Calculations on AcSI (space group P4/nmm) with HSE06 yield a calculated VBM–CBM gap of 3.54 eV. Calculations on silver(I) nitrate (AgNO₃) (space group R3c) with HSE06 yield a calculated VBM–CBM gap of 3.53 eV. With HSE06+D3, we obtain for Rb₆OSe₂ (space group P3̄m1) a calculated VBM–CBM gap of 2.87 eV. Calculations on SrB₂H₆ (space group R3̄) with HSE06 yield a calculated VBM–CBM gap of 5.36 eV. With HSE06, we obtain for Lu₂S₂BrCl (space group Pmm2) a calculated VBM–CBM gap of 3.86 eV. Calculations on BaCN2 (space group R3c) with r2SCAN+rVV10 yield a calculated VBM–CBM gap of 2.99 eV. Calculations on Cs₂NaSbF₆ (space group Fm3̄m) with HSE06 yield a calculated VBM–CBM gap of 5.46 eV. With HSE06, we obtain for HfNbHS₄ (space group P3m1) a calculated VBM–CBM gap of 1.35 eV. With HSE06, we obtain for potassium scandium pyrophosphate (KScP₂O₇) (space group R3m) a calculated VBM–CBM gap of 6.53 eV. With DD-RSH-CAM with spin-orbit coupling, we obtain for Ta₃Ir₃ZnSb₂ (space group Imm2) a calculated VBM–CBM gap of 0.96 eV. Calculations on InGa11B4O24 (space group Pm) with G0W0 with spin-orbit coupling yield a calculated VBM–CBM gap of 5.49 eV. Calculations on ZrGeTe (space group P4/nmm) with r2SCAN yield a calculated VBM–CBM gap of 0.00 eV. Experimentally, ZrGeTe (P4/nmm) has a band gap of 0 eV (tetragonal ZrSiS-type (PbFCl-type), metallic, no gap). Calculations on NaZnVO4 (space group Pc) with GW (G0W0@r2SCAN) yield a calculated VBM–CBM gap of 5.92 eV. With G0W0 with spin-orbit coupling, we obtain for lithium hexahydridoplatinate(IV) (Li₂PtH₆) (space group Fm3̄m) a calculated VBM–CBM gap of 4.93 eV. Calculations on LaHSe (space group P6̄m2) with HSE06 yield a calculated VBM–CBM gap of 2.66 eV. With HSE06+D3, we obtain for beryllium telluride (BeTe) (space group P4/nmm) a calculated VBM–CBM gap of 2.17 eV. In the lab, BeTe (F-43m) shows a band gap of 2.8 eV.